cubic LaH₂, [001] axis strained uniaxially by -0.75%
functional: DFT (PBEsol)
mean density of states in a window of roughly ±0.2 eV centred on EF: 0.318 states/eV per atom
⟨vF⟩: 5.072 10⁵ m/s
energy difference ΔE with respect to the unstrained lattice: 0.144 meV/atom
stress along the uniaxial loading direction (positive for tension): -0.413 GPa

SrFeSO₂ [#123]
functional: DFT (PBEsol)
mean density of states in a window of roughly ±0.2 eV centred on EF: 0.332 states/eV per atom
spin polarization near the Fermi level: -41.44 %
largest on-site spin moment: 2.741 μB

AgNO₂ [#44], ε = +2.4% along [100], all other strain components zero
functional: PET-MAD-S 1.6+D3(BJ) (machine-learned potential)
softest optical mode frequency at q = 0 (negative if unstable): 57.13 cm-1

SnSe₂ [#205]
functional: PBE+D3(BJ)
formation energy per atom: -0.17 eV per atom
experimental value: SnSe2 (P-3m1): formation enthalpy = -124.7 kJ/mol (298 K)

Cs₂GeI₆ [#225], [110] axis strained uniaxially by -2.4%
functional: SevenNet-0 (machine-learned potential)
softest optical mode frequency at q = 0 (negative if unstable): 15.63 cm-1

SnSiGe [#8], -0.8% equibiaxial strain in (100)
functional: DFT (PBE)
longest Ge–neighbour distance in the first coordination sphere: 2.679 Å
lattice strain Δd/d0 of the (100) planes: 0.366 %

NbWMo₂Se₈ [#25], +3% equibiaxial strain in (010)
functional: PBE+D3(BJ)
volume per atom: 20.9 Å3/atom

NaCl-type HfC
functional: DFT (PBE)
Hill-averaged Poisson ratio: 0.198
vL (polycrystal): 6.223 km s⁻¹
transverse acoustic velocity vT in polycrystalline form: 3.820 km s⁻¹
Debye characteristic temperature from elastic data: 539.1 K
experimental value: Poisson's ratio = 0.17 (rock salt), Debye temperature = 553 K (from elastic constants, per gram-atom basis, average or preferred value)

Pb₄SnSeTe₄ [#44]
functional: DFT (PBE)
orientationally averaged effective hole mass (harmonic average): 0.109 m_e

MnCu₂SiO₅ [#129]
functional: PBE+U
volume per atom: 11.0 Å3/atom

Zr₃Se₅Te [#156]
functional: r2SCAN+rVV10
remark: doubtful
mean density of states in a window of roughly ±0.2 eV centred on EF: 0.094 states/eV per atom

MnAl [#221]
functional: revTPSS
net spin moment: 0.95 μB/atom

ZrMo₂TiSi₄ [#25]
functional: PET-OMAD-S (machine-learned potential)
incompressibility: 151 GPa

rock-salt GeS [#225]
functional: DFT-LDA
volume per atom: 18.5 Å3/atom
experimental value: GeS (Pnma): volume = 20.54 Å³/atom (diffraction)

PbTe [#63]
functional: WC
formation energy per atom: -0.32 eV per atom
experimental value: PbTe (altaite, Fm-3m): formation enthalpy = -0.36688 eV/atom (298.15 K)

BaSrTi₂O₆ [#225], [111] axis strained uniaxially by -3%
functional: DFT (PBEsol)
orientationally averaged effective hole mass (harmonic average): 1.135 m_e
energy difference ΔE with respect to the unstrained lattice: 10.95 meV/atom
stress along the uniaxial loading direction (positive for tension): -9.362 GPa